Computed values

optB86b-vdW run on γ-Si₃N₄ (Fd3̄m, cubic) finished: formation enthalpy = -1.15 eV atom⁻¹; vs measured: formation enthalpy = -776 kJ/mol, or -1.149 eV/atom (powder, oxide melt drop solution calorimetry)
DFT-PBEsol run on Y₃MgO (Pm3̄m, cubic) (remark: without LO-TO splitting) finished: ω_max(Γ) = 370 cm^-1
mBEEF run on Ta3Mo5 (Im-3m) finished: near-Fermi-level density of states (DOS, window half-width ≈ 0.2 eV) = 0.474 states/eV per atom
r2SCAN+rVV10 run on Zn₃CdS₂Se₂ (R3m, rhombohedral) finished: mean atomic volume = 22.2 A^3/atom